First-principles data

Experiment gives unstrained Ni3Mn (Pm-3m) a volume of 11.60 Å³/atom (diffraction).
Q: What does optB88-vdW give for L12 Ni3Mn (-2% uniaxial strain along [110])?
A: The mean atomic volume is 11 Å^3/atom.

Q: What does MS-B86bl give for Sc2AsPO6 (R3m, no. 160)?
A: The mean atomic volume is 15 Å^3/atom.